At the DFT (PBE) level, a tetragonal ScAg2(001) slab [I4/mmm] (13.5 Å thick) shows an average nearest-neighbour interatomic distance of 2.936 Å, a film thickness t from the outermost nuclear positions of 12.07 Å and a separation of the closest pair of atoms of 2.922 Å. At the PBE+D3(BJ) level, a two-dimensional structure of 6R-lead diiodide (2-layer-thick film) shows an E_vac − E_VBM of 6.24 eV. At the DFT-LDA level, a thin film exposing the (001) face of molybdenum digermanide (MoGe2) (≈12 Å thick, Ge → Si substitution at the outermost Ge sites) shows an E_vac − EF of 4.59 eV. According to r2SCAN meta-GGA, an orthorhombic HfTiC(010) slab [Cmmm] (11.5 Å thick) has a DOS near EF (about ±0.2 eV) of 0.620 states/eV per atom. At the PET-OMat-S (machine-learned potential) level, the (001) surface of periclase (magnesia) (10.5 Å thick) shows a surface formation energy of 0.89 J m⁻². Measurements on it find a surface energy of 1.2 J/m² ((001) face, extrapolated to 0 K). According to DFT (PBE), Vac_In^{×} in zincblende indium(III) antimonide [F-43m] (32 atoms per supercell) has an average nearest-neighbor outward relaxation at the defect site of -0.461 Å and a maximum atomic displacement in the host lattice of 0.461 Å. At the r2SCAN meta-GGA level, the (110) surface of sphalerite (zinc(II) sulfide) (9.6 Å thick) (remark: doubtful: it includes the strain energy of another functional's geometry) shows a surface formation energy of 0.54 J m⁻². According to DFT (PBEsol), the (010) surface of RuAl2N3 [Pmmn] (4.2 Å film) has a DOS near EF (about ±0.2 eV) of 0.389 states/eV per atom. According to DFT (PBE), an orthorhombic HfPtSi2(010) slab [Pmc21] (20.4 Å thick) has an E_vac − EF of 3.43 eV. According to optB86b-vdW, a two-dimensional structure of rucklidgeite (PbBi2Te4) (1 monolayer) has a conduction-band effective mass of 0.10 m₀. According to r2SCAN meta-GGA, the (0001) surface of trigonal stannic oxide (SnO2) [P3221] (12.5 Å thick) has a surface formation energy of 0.44 J m⁻². According to MACE-MPA-0 (machine-learned potential), orthorhombic La2PtAlSi2 [Imm2] has a heat of formation of -0.94 eV/atom. At the DFT-LDA level, a trigonal HfTiTaN3(11-20) slab [P3m1] (9.2 Å thick) shows an E_vac − EF of 3.76 eV. According to PET-OMat-S (machine-learned potential), Vac_Se^{×} in 2H-tungsten diselenide (24-atom simulation cell, Se-rich chemical potentials) (remark: doubtful: it includes the strain energy of another functional's geometry) has an E_f of 2.83 eV. At the r2SCAN meta-GGA level, Si_N (6-fold site) in orthorhombic LaTaN2O [Fmmm] (1 in every 12 substituted) (remark: doubtful: it includes the strain energy of another functional's geometry) shows a ΔE_sub of 6.38 eV. At the MACE-MPA-0+D3(BJ) (machine-learned potential) level, S_Cl in rocksalt lithium chloride (1 in every 27 substituted) shows a ΔE_sub of 3.25 eV. According to DFT (PBE), a ullmannite nickel antimony sulfide(001) slab (11.7 Å thick) has an E_vac − EF of 4.55 eV. At the DFT-LDA level, rhombohedral ordered Ga0.5Al0.5Sb [R3m] shows a computed minimum direct band gap of 0.387 eV. At the r2SCAN+D3(BJ) level, δ-gallium(II) selenide shows a unit cell dimension a of 3.755 Å, a c-axis length of 32.08 Å, a density ρ of 5.043 g/cm³, an average nearest-neighbour interatomic distance of 2.443 Å and an average interlayer distance d of 8.020 Å. When GaSe (P63mc) is measured, a = 3.755, c = 31.99 Å (diffraction). When GaSe (phase not stated) is measured, the density is 5040 kg/m³. At the HSE06@PBE level, the (110) surface of orthorhombic tantalum(V) oxide (Ta2O5) [Cmmm] (11.1 Å thick) shows an E_vac − E_VBM of 7.72 eV. According to RPBE, Al substituting for Sn (site 1 of 4) in GeSn2N4 [Pm] (12.5% Al) has a computed widest DOS gap near the Fermi level EF of 0.887 eV and a computed electronic gap between occupied and empty levels of 0.000 eV. At the DFT (PBE) level, a NiAs-type vanadium phosphide(11-20) slab (12.4 Å thick) shows a DOS near EF (about ±0.2 eV) of 0.775 states/eV per atom. According to DFT (PBE), Cl_S in tetragonal ordered MgS0.5Se0.5 [I-4m2] (1 in every 8 substituted) has a unit cell dimension a of 8.310 Å, a c-axis length of 11.75 Å, a mean dopant-site bond length (CN = 4) of 2.694 Å and a volumetric strain based on volume per atom of 1.773 %. According to rev-vdW-DF2, Vac_Be^{×} in orthorhombic beryllium bromide (BeBr2) [Ibam] (30-atom simulation cell, Br-rich chemical potentials) has an E_f of 0.80 eV. At the HSEsol level, a two-dimensional structure of rhombohedral SnBiSbTe4 [R3m] (2-layer-thick film) shows a computed minimum direct band gap of 0.657 eV. At the r2SCAN meta-GGA level, an orthorhombic ordered InP0.8As0.2(100) slab [Imm2] (8.5 Å thick) shows a computed minimum direct band gap of 1.445 eV. At the DFT (PBEsol) level, a hexagonal BaLu2Zr(11-20) slab [P-6m2] (5.2 Å thick) shows a DOS near EF (about ±0.2 eV) of 1.358 states/eV per atom. At the rev-vdW-DF2 level, a Pt2Mo-type VNi2(100) slab (5.0 Å thick) shows a computed band-gap energy of 0.00 eV. At the DFT (PBE) level, the (010) surface of Al4As3Sb [Cm] (6.2 Å film) shows an E_vac − E_VBM of 5.21 eV. According to HSE06 hybrid DFT, the (010) surface of SnSiO4 [P21/c] (6.8 Å film) has a computed band-gap energy of 3.77 eV. At the HSE06@PBE level, Hg_Al (site 2 of 2) in monoclinic CdAl4O7 [C2/c] (dopant: Hg, 6.25%) shows a computed widest DOS gap near the Fermi level EF of 3.005 eV, a computed electronic gap between occupied and empty levels of 1.273 eV, a total spin moment per cell of 1 Bohr magnetons and a maximum atom-resolved spin moment of 0.184 Bohr magnetons. At the MACE-MPA-0 (machine-learned potential) level, rhombohedral La3LuO6 [R-3] shows a heat of formation of -3.68 eV/atom.